Simulation summary

formula & space group & system & functional & remark & result & observed \\
\hline
Ge1 Se1 Sn1 Te1 & R3m, #160 & (0001) biaxial strain, ε = +3% & DFT (r2SCAN) & - & calculated smallest direct gap 0.563 eV & - \\
ordered Ge0.7Si0.3 & R3m, #160 & (11-20) biaxial strain, ε = +1.6% & hybrid DFT (HSE06) & - & calculated smallest direct gap 1.085 eV; energy relative to the unstrained cell 6.474 meV/atom; mean in-plane stress, positive in tension 2.876 GPa & - \\
Hg1 Mg3 Se3 Te1 & P3m1, #156 & (11-20) biaxial strain, ε = -2.4% & hybrid DFT (HSE06) & - & calculated smallest direct gap 1.289 eV; energy relative to the unstrained cell 6.296 meV/atom; mean in-plane stress, positive in tension -1.410 GPa & - \\
Ba3Bi2 & P-3m1 & - & DD-RSH-CAM & - & calculated smallest direct gap 0.824 eV & - \\
B3 N2 Sb1 & R32, #155 & - & TPSS & - & calculated smallest direct gap 1.105 eV & - \\
zinc-blende Si0.5Ge0.5 & - & uniaxial strain ∥ [110]: +0.75% & WC & - & calculated smallest direct gap 1.463 eV & - \\
Tl3VO4 & Imm2 & +1.5% uniaxial strain along [100] & TASK & - & calculated smallest direct gap 3.516 eV & - \\
wurtzite boron monophosphide & - & (10-10) biaxial strain, ε = +0.5% & DFT (r2SCAN) & - & calculated smallest direct gap 2.904 eV & BP (F-43m): smallest direct gap = 4.25 eV (film, photo- and electroreflectance) \\
Li2 Nb1 O6 Ta1 & Amm2, #38 & (001) biaxial strain, ε = +1% & hybrid DFT (HSE06) & - & calculated smallest direct gap 5.099 eV & - \\
PbGeSi4 & Cm & - & DFT-LDA & doubtful: the gap is so narrow that the bands may be crossed or inverted & calculated smallest direct gap 0.417 eV & - \\
Mg3ZnO4 & P-43m & at 16 GPa & DD-r2SCANH & - & calculated smallest direct gap 6.572 eV & - \\
Ag2 Be1 Ge1 Se1 Te3 & P1, #1 & - & DFT (PBEsol) & - & calculated smallest direct gap 0.383 eV & - \\
Bi4 Cd1 Sr4 Zn1 & Cm, #8 & (001) biaxial strain, ε = +1.2% & DFT (PBEsol) & doubtful: the gap is so narrow that the bands may be crossed or inverted & calculated smallest direct gap 0.189 eV & - \\
Cs2 Mg2 S4 Sr1 & C2/m, #12 & (001) biaxial strain, ε = +0.8% & DD-PBE0 & - & calculated smallest direct gap 4.622 eV & - \\
Ga2 N3 Sc1 & Cmc2_1, #36 & - & AK13 & - & calculated smallest direct gap 3.447 eV & - \\
ordered PbSe0.2Te0.8 & R3m, #160 & - & HISS & - & calculated smallest direct gap 1.668 eV; hole mass (harmonic mean over directions) 0.516 m_e & - \\
As2 Ga1 In5 P4 & C2, #5 & - & hybrid DFT (HSE06) & - & calculated smallest direct gap 1.150 eV; hole mass (harmonic mean over directions) 0.152 m_e & - \\
Cd3 Hg1 S3 Se1 & R3m, #160 & - & hybrid DFT (HSE06) & - & calculated smallest direct gap 1.177 eV & - \\
Hg1 Mg2 Se5 Zn2 & I-4m2, #119 & 0.5 GPa & HISS+SOC & - & calculated smallest direct gap 2.180 eV & - \\
gamma-gallium monoselenide & - & under uniaxial strain of +2.4% in the [1-100] direction, other dimensions fixed & GLLB-SC & - & calculated smallest direct gap 1.521 eV & unstrained GaSe (R3m): band gap = 2.0 eV \\
CZSiS & Pmn2_1, #31 & 10 GPa & LDA+U & - & calculated smallest direct gap 2.061 eV & Cu2ZnSiS4 (wurtz-stannite, Pmn21) at ambient pressure: smallest direct gap = 3.48 eV (single crystal, E parallel to c, extrapolated to 0 K, piezoreflectance) \\
Cd1 P1 Rb1 & P-6m2, #187 & - & M11 & - & calculated smallest direct gap 4.790 eV & - \\
PbFCl-type lanthanum fluoroselenide & - & - & DFT (PBEsol) & - & calculated smallest direct gap 1.026 eV & band gap = 2.3 eV (powder, diffuse reflectance) \\
Al1 F4 Hg2 In1 & P1, #1 & - & AM05 & - & calculated smallest direct gap 0.840 eV & - \\
In1 N4 Sc2 Y1 & P4/mmm, #123 & (001) biaxial strain, ε = -1% & hybrid DFT (HSE06) & - & calculated smallest direct gap 1.532 eV & - \\
HfPt4S10 & C2/m & - & GW (G0W0 from r2SCAN) & - & calculated smallest direct gap 1.863 eV & - \\
MgZn3Te4 & P-43m & +3% biaxial strain in the (110) plane, other dimensions held & hybrid DFT (HSE06) & - & calculated smallest direct gap 1.945 eV & unstrained MgZn3Te4 (alloy, F-43m): band gap = 2.4 eV (UV-vis-NIR transmittance) \\
K1 Rb1 S1 Se1 & P3m1, #156 & lattice parameters set to CsKSeS values & hybrid DFT (HSE06) & - & calculated smallest direct gap 2.220 eV & - \\
Ba1 P3 & C2/m, #12 & (100) biaxial strain, ε = +2% & r2SCAN50 & - & calculated smallest direct gap 3.379 eV & - \\
S3 Se3 Sn1 W2 & Cm, #8 & - & evGW@r2SCAN & - & calculated smallest direct gap 0.862 eV & - \\
ordered Sn0.25Ge0.75O2 & C2/m, #12 & - & r2SCANh & - & calculated smallest direct gap 3.067 eV & - \\
Cl5 Cs2 I1 Sn2 & Amm2, #38 & (001) biaxial strain, ε = +2% & hybrid DFT (HSE06) & - & calculated smallest direct gap 2.108 eV; energy relative to the unstrained cell 4.172 meV/atom; mean in-plane stress, positive in tension 0.824 GPa & - \\